First-principles data

In the lab, K5Te3 (I4/m) shows a volume of 37.56 Å³/atom (diffraction). According to LDA, K₅Te₃ (I4/m, no. 87) (compare: mixture) has a DFT-LDA atomic volume of 34.15 A^3/atom and a LDA formation energy of -1.011 eV atom⁻¹.
As measured, LiSiBO4 (I-4) has a volume of 9.29 Å³/atom (diffraction). At the LDA level, LiSiBO4 (I-4) (compare: elements) shows a DFT-LDA atomic volume of 9.11 A^3/atom and a LDA formation energy of -2.907 eV atom⁻¹.
When PtIn2 (Fm-3m) is measured, the volume is 21.37 Å³/atom (diffraction). According to LDA, PtIn2 (Fm-3m) (compare: mixture) has a DFT-LDA atomic volume of 20.96 A^3/atom and a LDA formation energy of -0.505 eV atom⁻¹.
According to LDA, dicobalt germanide (Pnma, no. 62) (compare: mixture) has a DFT-LDA atomic volume of 10.74 A^3/atom, a LDA formation energy of -0.248 eV atom⁻¹ and a largest atomic magnetic moment in the local density approximation of 0.29 Bohr magnetons.